Simulation summary

CuFeS2 (I-42d)
functional: rVV10
a: 5.289 Å
lattice constant c: 10.408 Å
experiment: a = 5.25 Å (chalcopyrite, 298 K)

rhombohedral nickel sulphide
functional: revTPSS
a: 9.473 Å
lattice constant c: 3.107 Å
experiment: a = 9.616, c = 3.152 Å (millerite)

B1 strontium monoselenide
functional: r²SCAN+rVV10
zone-center transverse-optic mode frequency ω<sub>TO</sub>: 140 cm-1
experiment: zone-centre TO phonon = 141 cm⁻¹

Nb2CAs MAX phase (P63/mmc)
functional: r²SCAN, at 300 K with vibrations
mean atomic volume: 14.5 Å^3/atom

Fe2Mo3O8 (P63mc)
functional: rev-vdW-DF2
Fe spin moment: 3.28 Bohr magnetons
Mo spin moment: 0.06 Bohr magnetons
experiment: ordered moment = 4.6 μB (for Fe, 4.2 K, neutron powder diffraction)

Ba<sub>3</sub>Er<sub>2</sub>P<sub>4</sub>S<sub>16</sub> (Pbcn, no. 60)
functional: AM05
mean atomic volume: 24.7 Å^3/atom
experiment: volume = 24.56 Å³/atom (293 K, diffraction)

α-Sm (R-3m)
functional: r²SCAN+D4
mean atomic volume: 34.1 Å^3/atom
experiment: volume = 33.12 Å³/atom (diffraction)

MgIn2S4 (Imma)
functional: DFT (r2SCAN)
remark: in the model cell's axes, which needn't be the real crystal's
elastic modulus C<sub>11</sub>: 130 GPa
elastic modulus C<sub>12</sub>: 37.6 GPa
elastic modulus C<sub>13</sub>: 60.2 GPa
elastic modulus C<sub>33</sub>: 88.0 GPa
elastic modulus C<sub>44</sub>: 42.4 GPa
elastic modulus C<sub>66</sub>: 16.4 GPa

MgCu2-type ZrV<sub>2</sub>
functional: MS2
enthalpy of formation: 0.07 eV/atom

ilmenite-type manganese metatitanate
functional: r²SCAN0
theoretical band gap E<sub>g</sub>: 4.86 eV

fersmite (calcium metaniobate), at the r2SCAN geometry
functional: G0W0 from HSE06
theoretical band gap E<sub>g</sub>: 6.21 eV

auric chloride (AuCl<sub>3</sub>) (P2<sub>1</sub>/c, no. 14)
functional: r²SCAN0
theoretical smallest direct gap: 3.64 eV

SrSn2Se4 (Fdd2)
functional: DFT (r2SCAN)
remark: it relaxed far from the starting structure
enthalpy of formation: -0.96 eV/atom

spinel trigermanium tetranitride
functional: PBE0
a: 8.189 Å
experiment: a = 8.213 Å (powder, X-ray diffraction)

rhombohedral perovskite lanthanum aluminium oxide
functional: rVV10
isotropic modulus of rigidity: 96.2 GPa
effective isotropic Young modulus Y: 245 GPa
aggregate Poisson's ratio: 0.276
elastic modulus C<sub>11</sub>: 320 GPa
elastic modulus C<sub>12</sub>: 131 GPa
elastic modulus C<sub>13</sub>: 95.0 GPa
experiment: C11 = 337 GPa (Brillouin scattering and ultrasound), C12 = 151 GPa (Brillouin scattering and ultrasound), C13 = 93 GPa (Brillouin scattering and ultrasound)

Tl<sub>2</sub>CdSnSe<sub>4</sub> (I-42m, no. 121)
functional: rVV10
mean atomic volume: 29.3 Å^3/atom